Calculated properties

We ran SevenNet-0 (machine-learned potential) on Ti<sub>2</sub>Sr<sub>2</sub>P<sub>2</sub>OF<sub>2</sub> (#139) (remark: without LO-TO splitting) and found that its top optical phonon is 438 cm⁻¹.

We ran GGA-PBEsol on SnAlAuSe<sub>4</sub> (#1) and found that its density is 6.158 g/cm³, its mean distance to the nearest neighbour is 2.452 Å, its lattice constant a is 6.826 Å, its lattice constant b is 6.953 Å and its lattice constant c is 12.58 Å.

We ran EAM (force field) on TiCo4Al3 (I4/mmm) (at 3 GPa) and found that its volume is 13.1 Å³ per atom.

We ran HSE on Al<sub>5</sub>NiCoTa (#25) (on the lattice of TaNbNiAl5) and found that its bulk modulus is 94 GPa.

When KPbTa2O6 (Fm-3m) is calculated with DFT-LDA, the volume is 12.6 Å³ per atom.

We ran PET-MAD-S 1.6 (machine-learned potential) on In<sub>4</sub>CSeS (#74) and found that its shear modulus (Hill average) is 20.56 GPa, its Young's modulus (Hill average) is 54.14 GPa, its Poisson's ratio (Hill average) is 0.317, its longitudinal speed of sound in a polycrystal is 3.640 km/s, its transverse speed of sound in a polycrystal is 1.885 km/s and its elastic Debye temperature is 218.2 K.

When ScVO3 (Pnma) (-0.5% uniaxial strain along [010]) is calculated with HSE, the net moment is 0.40 μB per atom.

We ran DFT-LDA on C10H4Br2N4S4 (P21/c) (at 2 GPa) and found that its calculated smallest direct gap is 1.195 eV.

When W<sub>4</sub>C<sub>3</sub> (#166) (on the lattice of V4C3) is calculated with r²SCAN, the density of states within about 0.2 eV of the Fermi level is 0.391 states/eV per atom, the shear modulus (Hill average) is 242.9 GPa, the Young's modulus (Hill average) is 648.4 GPa, the elastic constant C11 is 955.4 GPa, the elastic constant C12 is 420.8 GPa and the elastic constant C13 is 553.5 GPa.

We ran rSCAN on Ni2CuSn (Fm-3m) (at 4 GPa) and found that its density of states within about 0.2 eV of the Fermi level is 0.498 states/eV per atom and its mean Fermi velocity is 6.715 10⁵ m/s.

We ran HSE on Pb3Se2Te (P2/m) and found that its calculated band gap is 0.63 eV.

When Hf<sub>2</sub>Si (#140) (+3% uniaxial strain along [100]) is calculated with GGA-PBEsol, the volume is 18.4 Å³ per atom.

We ran HSE on PbPd<sub>6</sub>La (#123) and found that its density of states within about 0.2 eV of the Fermi level is 0.190 states/eV per atom.

We ran rev-vdW-DF2 on ordered W<sub>0.75</sub>Mo<sub>0.25</sub>SeTe (#8) (+2% uniaxial strain along [100]) and found that its energy relative to the unstrained cell is 0.942 meV/atom and its uniaxial stress, positive in tension is 0.684 GPa.

When K<sub>3</sub>SeO<sub>4</sub>F (#140) is calculated with HSE, the calculated band gap is 6.15 eV.

When C<sub>2</sub>H<sub>8</sub>ClNOGe (#2) is calculated with r2SCAN+D3(BJ), the density is 1.839 g/cm³, the mean distance to the nearest neighbour is 1.314 Å, the lattice constant a is 5.759 Å, the lattice constant b is 6.469 Å, the lattice constant c is 8.869 Å and the mean distance from the Ge site to its 2 nearest neighbours is 1.510 Å.

We ran DFT-LDA on atokite (SnPd<sub>3</sub>) (+3% biaxial strain in the (111) plane, other dimensions held) and found that its energy relative to the unstrained cell is 34.46 meV/atom and its mean in-plane stress, positive in tension is 11.02 GPa.

When CoCd2 (Fddd) is calculated with PET-OMat-S (machine-learned potential) (remark: without LO-TO splitting), the top optical phonon is 214 cm⁻¹.

When V₂Pt₂Se₅Te₃ (P3m1) (antiferromagnetic order between adjacent (0001) planes) is calculated with r2SCAN+D3(BJ), the density of states within about 0.4 eV of the Fermi level is 0.506 states/eV per atom and the largest spin moment on one atom is 1.718 μB.

We ran DFT-LDA on C<sub>2</sub>H<sub>8</sub>N<sub>2</sub> (#14) (at 2 GPa) and found that its calculated band gap is 4.22 eV.

When Pt2Mo-type VNi2 (Immm) (+3.6% biaxial strain in the (001) plane) is calculated with GGA-PBEsol, the volume is 11.5 Å³ per atom. As measured, unstrained VNi2 (Immm) has a volume of 11.57 Å³/atom (diffraction).

When ordered W<sub>0.5</sub>Mo<sub>0.5</sub>Ru (#123) is calculated with MS2, the volume is 14.6 Å³ per atom.

When ZrGa (Cmcm) (on the lattice of ZrSi) is calculated with HSE, the calculated band gap is 0.00 eV.

We ran GGA-PBEsol on ZrSiC<sub>2</sub> (#25) (remark: doubtful) and found that its mean Fermi velocity is 5.773 10⁵ m/s.

When ZnNaRbS<sub>2</sub> (#15) is calculated with AM05, the energy of formation is -1.10 eV per atom.

When PtAl5 (P-3m1) (on the lattice of NiAl5) is calculated with GGA-PBEsol, the elastic constant C33 is 240.4 GPa, the elastic constant C44 is 41.40 GPa, the Poisson's ratio (Hill average) is 0.343, the longitudinal speed of sound in a polycrystal is 5.750 km/s, the transverse speed of sound in a polycrystal is 2.814 km/s and the elastic Debye temperature is 383.2 K.

When GaAgCuBO<sub>4</sub> (#82) is calculated with SevenNet-l3i5 (machine-learned potential), the energy of formation is -1.30 eV per atom.

When ordered Mg<sub>1.5</sub>Zn<sub>0.25</sub>Cd<sub>0.25</sub>CoSi (#8) is calculated with GGA-PBEsol, the energy of formation is -0.27 eV per atom.

We ran GGA-PBEsol on Mn4NiC2As (P-6m2) and found that its transverse speed of sound in a polycrystal is 3.308 km/s and its elastic Debye temperature is 503.4 K.

When YOCl (#59) is calculated with r2SCAN+D3(BJ), the energy of formation is -3.45 eV per atom. As measured, YOCl (P4/nmm) has a formation enthalpy of -1005 kJ/mol (powder, 298 K, solution calorimetry in 4 N HCl).

We ran r²SCAN on CoTa<sub>8</sub> (#139) (-3% biaxial strain in the (001) plane) and found that its calculated band gap is 0.00 eV.

We ran r²SCAN on AlIrO<sub>4</sub> (#59) and found that its energy of formation is -1.89 eV per atom.